DFT results

| Compound | Space group | Case | Theory | Remark | Result | expt. |
|---|---|---|---|---|---|---|
| TiS2 | P-3m1 | +3% biaxial strain in the (0001) plane | LDA | - | volume 18 Å3/atom | unstrained TiS2 (P-3m1): volume = 18.96 Å³/atom (diffraction) |
| Ta3W3N4 | No. 99 | +1.5% uniaxial strain along [001] | optB88-vdW | - | near-Fermi-level density of states (DOS, window half-width ≈ 0.2 eV) 0.280 states/eV per atom; E_strain 3.301 meV atom⁻¹; uniaxial stress σ (positive in tension) 6.041 GPa | - |
| FePt3 | No. 123 | at 4.5 GPa | PBEsol | - | cell length a 3.844 Å; c-axis lattice parameter 3.801 Å; theoretical density 18.95 g/cm^3; ⟨dNN⟩ 2.703 Å; minimum distance from Fe to its nearest neighbors 2.703 Å; longest Fe–X distance (X = first-shell neighbor) 2.718 Å | FePt3 (isoferroplatinum, Pm-3m) at ambient pressure: density = 18.42 g/cm³ (calculated from X-ray cell) |
| Hf2WTiO8 | No. 6 | - | PET-OMat-S (machine-learned potential) | without LO-TO splitting | ω_max(Γ) 776 cm⁻¹ | - |
| SnHfSi2O8 | P3m1 | - | PBEsol | - | volume 22 Å3/atom | - |
| AgCrS2 | No. 164 | - | PBEsol | - | theoretical density 5.661 g/cm^3; ⟨dNN⟩ 2.475 Å; cell length a 3.504 Å; c-axis lattice parameter 6.177 Å; average nearest-neighbor distance at the 6-coordinate Ag site 2.712 Å | - |
| GeZr2O6 | No. 139 | - | PBEsol | - | volume 10 Å3/atom | - |
| TiTaO4 | P-4m2 | - | PBEsol | - | magnetization M 0.1 Bohr magnetons per atom | - |